Simulation summary

Q: What does r2SCAN meta-GGA give for CsF (cesium fluoride) in P63/mmc?
A: The E_form is -2.85 eV per atom.
When CsF (Fm-3m) is measured, the formation enthalpy is -553.4 kJ/mol (298.15 K, evaluated thermochemical data).

Task: estimate the r2SCAN meta-GGA result for Ga3MgP5Sn in C2221.
Answer: E_form -0.45 eV per atom